Computed values

## 2H-vanadium ditelluride
DFT (LDA) results
net moment: 0.27 μB per atom

## ordered Ta₀.₅Nb₀.₅C (C2)
BLYP results
density of states within about 0.4 eV of the Fermi level: 0.583 states/eV per atom

## Al₃Mn₆MgAs₃ (P-6m2)
DFT (LDA) results
net moment: 0.82 μB per atom

## face-centered cubic silver, substitutional Cu, 1 in 27
DFT-r2SCAN results
lattice constant a: 4.091 Å
mean distance from the doped site to its 12 nearest neighbours: 2.857 Å
change in volume per atom: -1.124 %

## Cu₂ZrSc (P4/mmm)
MACE-MPA-0 (machine-learned potential) results
volume: 17.4 Å³ per atom

## diamond cubic silicon
GFN1-xTB (tight binding) results
highest zone-centre vibration of the computed cell: 440.4 cm⁻¹

## ordered TiSi₀.₅Ge₀.₅ (Pmmm), neutral vacant Ge site, 32-atom cell, from the pure elements
DFT (LDA) results
remark: doubtful: it includes the strain energy of another functional's geometry
defect formation energy: 2.36 eV

## zinc blende silicon carbide (110) surface, 9.3 Å film, hydrogen-capped
DFT-PBE results
theoretical band gap: 2.03 eV
measured: bulk SiC (cubic 3C zincblende, F-43m): band gap = 2.4 eV

## ordered Ga₀.₂Al₀.₈P₀.₂As₀.₈ (R3m), neutral vacant As site (site 3 of 4), 40-atom cell
DFT-PBEsol results
remark: doubtful: the moment doesn't fit the electron count, so bands are partly filled on this k-mesh
net spin moment of the cell: 0.776 μB
largest spin moment on one atom: 0.049 μB

## ZnCdTe2 (Pm)
SevenNet-0 (machine-learned potential) results
volume: 32.8 Å³ per atom

## PtCo, (001) film, about 9 Å thick ({10-10} on the underlying hexagonal axes), with Si for the outermost Pt
DFT-PBEsol results
mean distance to the nearest neighbour: 2.434 Å
height between the outermost atoms: 6.695 Å
distance from a replaced site to the nearest atom of the rest of the film: 2.314 Å

## wurtzite GaAs (P63mc), (10-10) surface, 10.6 Å film
DFT-PBE results
mean distance to the nearest neighbour: 2.462 Å
distance between the film's outermost nuclei: 8.763 Å
shortest distance between two atoms: 2.404 Å